Calculations on SnNi2S3 in P-3m1, no. 164 with HSE12s (remark: doubtful: it relaxed to a cell whose proportions differ from the given one's by over 8%) yield a total magnetic moment per atom of 0.17 μB per atom.
Calculations on Sb_{Se} (site 2 of 4) in Mg3Cd3S2Se4 in Cm, no. 8 (sublattice concentration 1/12) with DFT-LDA (remark: doubtful) yield a cell spin magnetic moment of 0.000 μB and a maximum local spin moment of 0.000 μB.
With HSE06 hybrid DFT, we obtain for the (010) face of Cu2SiS2Se in Imm2, no. 44 (5.5 Å slab) a calculated E_g^dir of 1.705 eV.
Calculations on LaY5Sb6 in C2/m with PET-OMAD-S (machine-learned potential) yield a ΔH_f of -1.18 eV atom⁻¹.
Calculations on AuGa in P63/mmc, no. 194 with PET-MAD-S 1.6 (machine-learned potential) yield a volume of 18.8 Å³ per atom. As measured, AuGa (Pnma) has a volume of 17.14 Å³/atom (diffraction).
Calculations on the (110) face of Ti2Nb2CN3 in P4mm, no. 99 (4.3 Å slab) with DFT (PBEsol) yield a surface formation energy of 1.54 J m-2.
Calculations on Hf3ZrNi4Ga2Sb2 in C2, no. 5 with HSE06 hybrid DFT yield an average distance between Zr and its 10 nearest neighbours of 2.823 Å and an average distance between Hf and its 10 nearest neighbours of 2.816 Å.
With HSE06 hybrid DFT, we obtain for F_{O} (site 3 of 3) in WO3 in P212121, no. 19 (sublattice concentration 1/24) (remark: doubtful) a ΔE_sub of -0.98 eV.
Calculations on YNiGe3 in Cmmm with HSE06 hybrid DFT yield a density of states within about 0.2 eV of the Fermi energy of 0.214 states/eV per atom.
With HSE06 hybrid DFT, we obtain for CsHg2GaTe4 in I222 a calculated E_g^dir of 2.063 eV and a directional harmonic mean hole mass ⟨1/m_h*⟩⁻¹ of 0.955 m₀.
Calculations on neutral V_{In} in Ca4Au5In in P4/mmm, no. 123 (40-atom host supercell) with DFT (PBEsol) yield a density of states within about 0.4 eV of the Fermi energy of 0.522 states/eV per atom.
With DFT (PBEsol), we obtain for the (100) surface of U2Pd2In in P4/mbm (3.7 Å film) a total magnetic moment per atom of 1.00 μB per atom.
With DFT (PBEsol), we obtain for Fe substituting for Mn in MnCo3Se4 in P-43m (1 in 4) a density of states within about 0.4 eV of the Fermi energy of 0.916 states/eV per atom, a spin polarization P close to the Fermi level of -6.50 % and a maximum local spin moment of 1.154 μB.
Calculations on neutral V_{Tl} in AgTlI2 in I4/mcm, no. 140 (32-atom host supercell) with DFT (PBEsol) yield a calculated widest band gap in the vicinity of the Fermi level of 1.730 eV and a calculated highest occupied to lowest unoccupied eigenvalue gap of 0.000 eV.
With PBEsol+DMFT, we obtain for neutral V_{C} in YFe2Ga2C in P4/mmm, no. 123 (24-atom host supercell) a maximum long-time d-shell magnetic moment in the paramagnetic phase of 0.797 μB and a largest instantaneous d-shell magnetic moment of 1.928 μB.
With r2SCAN+SOC, we obtain for the (110) face of La3Ag2Zn in P4/mmm, no. 123 (5.3 Å slab) a density of states within about 0.2 eV of the Fermi energy of 1.387 states/eV per atom.